Calculated properties

RuCuAl2 in P4/mmm by GGA-PBEsol => unit-cell parameter a 3.040 Å, unit-cell edge length c 5.649 Å, mass per unit volume 6.953 g/cm^3, nearest-neighbor distance averaged over all atoms 2.561 Å
vacancy-ordered double perovskite cesium hexachlorostannate by r²SCAN => unit-cell parameter a 10.46 Å, mass per unit volume 3.462 g/cm^3, nearest-neighbor distance averaged over all atoms 2.732 Å [expt.: a = 10.381 Å (cubic)]
L21 ScCu2Ga by GGA-PBEsol => unit-cell parameter a 6.101 Å, mass per unit volume 7.070 g/cm^3, nearest-neighbor distance averaged over all atoms 2.642 Å [expt.: a = 6.158 Å (diffraction)]
BaAlGeH in P3m1, -1% biaxial strain in the (0001) plane by GGA-PBEsol => unit-cell parameter a 4.286 Å, unit-cell edge length c 5.143 Å, mass per unit volume 4.829 g/cm^3, nearest-neighbor distance averaged over all atoms 2.137 Å, shortest Ge–neighbor distance in the first coordination shell 2.513 Å, first-shell Ge bond distance (max.) 2.513 Å [expt.: unstrained BaAlGeH (P3m1): a = 4.344 Å (295 K, powder X-ray diffraction)]